{"formula": "monoclinic Ho₂RhGe₂", "sg": "C2/m", "case": "(001)-oriented surface", "xc": "r2SCAN meta-GGA", "vacuum work function [eV]": 3.57}
{"formula": "orthorhombic SrSnO₃", "sg": "Pnma", "xc": "GGA-PBEsol", "shear modulus [GPa]": 79, "modulus of elasticity [GPa]": 201}
{"formula": "La2NHCl2", "sg": "Ibam", "xc": "HSE06 hybrid DFT", "atomic volume [A^3/atom]": 20.0}
{"formula": "CaAl2Si2-type BaCd₂As₂", "xc": "r2SCANh", "calculated VBM–CBM gap [eV]": 1.13, "experiment": "band gap 0.73 eV (powder, photoluminescence)"}
{"formula": "AgIn3Sb2Te2", "sg": "P-4m2", "case": "interstitial P", "xc": "the study of a defect (r2SCAN+rVV10, against HSE06's band edges)", "defect formation energy at mid-gap under the most favorable growth conditions [eV]": 2.79, "interstitial formation energy at mid-gap (elemental reference) [eV]": 2.49}
{"formula": "triclinic Pb₃(BO₃)₂", "sg": "P-1", "xc": "G0W0@r2SCAN", "calculated electronic energy gap E_g in the G0W0 approximation [eV]": 3.88}
{"formula": "rhombohedral Sr₃(BO₃)₂", "sg": "R-3c", "case": "(0001)-oriented surface", "xc": "r2SCAN+rVV10", "surface formation energy [J m-2]": 0.74}
{"formula": "monoclinic CaGa₈Ge₃Br₃₂", "sg": "C2/m", "xc": "rev-vdW-DF2", "formation energy from the elements [eV/atom]": -0.83}